1. tetragonal Cd2Zr (space group No. 139): LDA+SOC average DOS within approximately ±0.2 eV of the Fermi level 0.606 states/eV per atom, average electron speed at the Fermi level 5.639 10⁵ m/s
2. monoclinic ReWS4 (space group No. 11), pressurized to 6 GPa: PBE+D3(BJ) unit-cell edge length a 5.605 angstrom, b-axis lattice constant 3.121 angstrom, lattice parameter c 11.22 angstrom, density ρ 8.508 g cm⁻³, average nearest-neighbour interatomic distance 2.375 angstrom
3. orthorhombic Sn2Mn3V3 (space group No. 38), (001) plane strained biaxially by +1.6%: r²SCAN (remark: doubtful) calculated electronic band gap 0.00 eV
4. rhombohedral MgGeN2 (space group No. 160): PBE volume per atom 12.6 Å^3/atom
5. AgCuTa2O6 (space group R32): PBE (remark: doubtful) orientationally averaged effective hole mass (harmonic average) 3.083 m_0
6. rock-salt ZrN (space group No. 225): PBE average DOS within approximately ±0.2 eV of the Fermi level 0.342 states/eV per atom, ΔE relative to P63/mmc -46.38 meV per atom
7. trigonal Al2GaIn3N6 (space group No. 156), (11-20) plane strained biaxially by +2.4%: PBEsol out-of-plane strain normal to (11-20) -1.666 %
8. Y3CF5 (space group P-62m), at 2 GPa: GLLB-SC CBM effective mass 0.58 m_0
9. cubic perovskite CdCsCl3: PBEsol minimum optical phonon frequency ω_min at the Γ point (imaginary modes negative) 47.84 1/cm, mean electronic dielectric constant ε∞ 3.572, n_avg (long-wavelength limit, mean over directions) 1.890, refractive index difference ne − no 0.000; vs expt.: CdCsCl3 (P63/mmc): refractive index = 1.737 (at 589 nm, in the basal plane, grain immersion in white light)
10. monoclinic ordered YSc0.5In0.5N2 (space group No. 8), (001) plane strained biaxially by -2%: PBEsol elastic strain energy 12.22 meV per atom, mean in-plane normal stress in the tension-positive convention -7.692 GPa
11. tetragonal ordered AlP0.75As0.25 (space group No. 121), +1% (001) biaxial strain, out-of-plane dimension fixed: MACE-MPA-0 (machine-learned potential) elastic strain energy 2.711 meV per atom, mean in-plane normal stress in the tension-positive convention 2.005 GPa
12. tetragonal Os2HfMgC4 (space group No. 99): PET-OMat-S (machine-learned potential) volume per atom 12.2 Å^3/atom
13. monoclinic AgSbS2 (space group No. 15), ε_[001] = -1.5%, uniaxial: PBE0@PBE calculated electronic band gap 2.83 eV; vs expt.: unstrained AgSbS2 (miargyrite, C2/c): band gap = 1.7 eV
14. In5AlN3As3 (space group Cm), +2.25% uniaxial strain along [010]: PBE average DOS within approximately ±0.4 eV of the Fermi level 0.058 states/eV per atom, elastic strain energy 2.626 meV per atom, uniaxial tensile stress (negative in compression) 1.941 GPa
15. monoclinic ordered CdS0.75Te0.25 (space group No. 8): LDA volume per atom 26.3 Å^3/atom
16. rhombohedral Li2SbBiO6 (space group No. 146): PET-OMAD-S+D3(BJ) (machine-learned potential) elastic modulus C44 14.09 GPa, Poisson's ratio from the Hill-averaged bulk and shear moduli 0.325, longitudinal wave velocity of the polycrystalline aggregate 4.340 km/s, transverse elastic wave velocity in the polycrystal 2.211 km/s, Debye characteristic temperature from elastic data 327.4 K
17. Al4HfTiO10 (space group Amm2), +2.4% biaxial strain in the (001) plane, other dimensions held: PBEsol (remark: doubtful) CBM effective mass 3.74 m_0
18. hexagonal InCuO2 (space group No. 194): AM05 volume per atom 13.7 Å^3/atom; vs expt.: InCuO2 (R-3m): volume = 13.60 Å³/atom (diffraction)
19. trigonal Sn6O (space group No. 162): rev-vdW-DF2 volume per atom 24.4 Å^3/atom
20. orthorhombic ordered Sn0.5Ge0.1Si0.4 (space group No. 44), (001) plane strained biaxially by -1%: LDA distance from Sn to its farthest first-shell neighbor 2.775 angstrom, out-of-plane strain normal to (001) 0.889 %
21. TiZrPtS6, atomically thin sheet, biaxial in-plane strain ε = +0.75%: RPBE orientationally averaged effective hole mass (harmonic average) 0.435 m_0
22. trigonal ordered Cd0.5Hg0.5Se0.5Te0.5 (space group No. 156), (0001) plane strained biaxially by -1%: SevenNet-l3i5 (machine-learned potential) volume per atom 33.2 Å^3/atom
23. hexagonal ordered VW0.5Mo0.5Te4 (space group No. 187): LDA average DOS within approximately ±0.4 eV of the Fermi level 0.424 states/eV per atom, spin polarization near the Fermi level -13.94 %, highest spin magnetic moment among all atomic sites 0.704 Bohr magnetons
24. MnRu2Co (space group Imm2): r²SCAN net spin moment 1.40 μB per atom